{"formula": "cubic AlN", "sg": "F-43m, no. 216", "case": "under +2.25% shear between [110] and [001]", "experiment": "AlN (F-43m): smallest direct gap 5.93 eV (film, spectroscopic ellipsometry)", "xc": "GGA-PBEsol", "calculated Eg (direct) [eV]": 3.924}
{"formula": "Rb3BAs2", "sg": "C2/c, no. 15", "case": "under +3.6% shear between [001] and [010]", "xc": "GGA-PBEsol", "calculated Eg (direct) [eV]": 1.727}
{"formula": "CdI2-type SiS2", "case": "(0001) in-plane biaxial strain of +1.5%", "xc": "HSE06+D3", "calculated Eg (direct) [eV]": 2.866, "strain energy [meV/atom]": 6.328, "average of the two in-plane principal stresses (tension taken as positive) [GPa]": 3.612}
{"formula": "Mg3HgTe4", "sg": "P-43m", "case": "at 2 GPa", "xc": "RS-DDH+SOC", "calculated Eg (direct) [eV]": 1.990}
{"formula": "Al2SbBi", "sg": "I-42d, no. 122", "xc": "HSE", "calculated Eg (direct) [eV]": 1.181}
{"formula": "Ga2GeTe", "sg": "I-42d, no. 122", "case": "pressure: 4 GPa", "xc": "DD-r2SCANH", "calculated Eg (direct) [eV]": 1.417}
{"formula": "Sn3Si11", "sg": "R3m", "case": "on the lattice of Ge3Si11", "xc": "HSE", "remark": "doubtful", "calculated Eg (direct) [eV]": 0.924}
{"formula": "RbBaSb", "sg": "P6_3/mmc, no. 194", "xc": "GGA-PBEsol", "calculated Eg (direct) [eV]": 0.533}